Calculated properties

nitratine (sodium nitrate); GGA-PBE (remark: doubtful); harmonic average of the effective mass of holes over crystal directions: 7.078 m_e
tin diselenide, two-dimensional structure; r²SCAN; VBM depth below vacuum: 6.37 eV
Cd₃MnS₄ [No. 38]; GGA-PBE; harmonic average of the effective mass of holes over crystal directions: 0.301 m_e; maximum site-projected spin moment: 4.289 μ_B
CoFeSe2 [P-4m2]; r²SCAN+rVV10; mean atomic volume: 17.8 Å3/atom
InAlN₂ [No. 156], ε_[0001] = +0.5%, uniaxial; GW (G0W0 from PBE); theoretical energy band gap: 1.74 eV; vs experimental value: Al0.5In0.5N (alloy, wurtzite, P63mc): optical gap = 2.56 eV (film, sputtered on sapphire, degenerate n-type 10^20-10^21 cm-3, Burstein-Moss shifted)
AuCuSn₈ [No. 21], +0.5% (001) biaxial strain; GGA-PBE; longest Au–neighbour distance in the first coordination sphere: 2.952 Å
In₂ScAlO₆ [No. 8], ε_[100] = -3%, uniaxial; LDA; harmonic average of the effective mass of holes over crystal directions: 2.396 m_e
ZrW [No. 65]; LDA; theoretical energy band gap: 0.00 eV
TiMoS₄ [No. 187], P = 0.5 GPa; optB88-vdW; mean atomic volume: 18.7 Å3/atom
12R-lead iodide; optB88-vdW; mean atomic volume: 43.0 Å3/atom; vs experimental value: volume = 41.84 Å³/atom (diffraction)
CsLiPb₂Cl₆ [No. 123], P = 6 GPa; LDA; mean atomic volume: 27.6 Å3/atom
Ru₄GeSi₃ [No. 146], +1.5% (0001) biaxial strain; r²SCAN; ε_⊥ (normal to the (0001) plane): -0.856 %
Fe₃SnC [No. 221]; r²SCAN; mean atomic volume: 11.0 Å3/atom
SiZr₂TiO₈ [No. 82]; WC; enthalpy of formation: -3.33 eV/atom
ZrMoC2 [P4/mmm], -1.5% biaxial strain in the (001) plane; GGA-PBEsol; mean atomic volume: 11.0 Å3/atom
K2NaAsCl6 [Fm-3m], at 1 GPa; r²SCAN; harmonic average of the effective mass of holes over crystal directions: 2.223 m_e
Rb2PdCl4 [P4/mmm], +1.6% biaxial strain in the (001) plane; GGA-PBE; ε_⊥ (normal to the (001) plane): -1.058 %
Ni₂InSn [No. 225], +1% (001) biaxial strain; PET-OMat-S (machine-learned potential); mean atomic volume: 15.9 Å3/atom
bcc iron; r²SCAN; mean atomic volume: 11.8 Å3/atom; vs experimental value: volume = 11.64 Å³/atom (10 K, diffraction)
Ga₃AsSb₂ [No. 44]; PBE0; theoretical minimum vertical band gap: 1.340 eV
Li₂BiNbO₆ [No. 146], at the lattice parameters of Li₂TaNbO₆; PBEsol0; theoretical minimum vertical band gap: 3.789 eV
Sc₃GaC [No. 221]; PET-MAD-S 1.6 (machine-learned potential); longitudinal sound speed in the polycrystalline material: 7.521 km s⁻¹; shear sound speed (polycrystalline): 4.732 km s⁻¹; Debye characteristic temperature from elastic data: 595.1 K
PtNiGe₂ [No. 31], ε_[001] = +1%, uniaxial; GGA-PBEsol; total DOS at the Fermi energy: 0.341 states/eV per atom
PtTe [R-3m], -1.2% biaxial strain in the (10-10) plane; LDA; N(E) within ~0.2 eV of E_F: 0.467 states/eV per atom; mean Fermi speed: 8.130 10⁵ m/s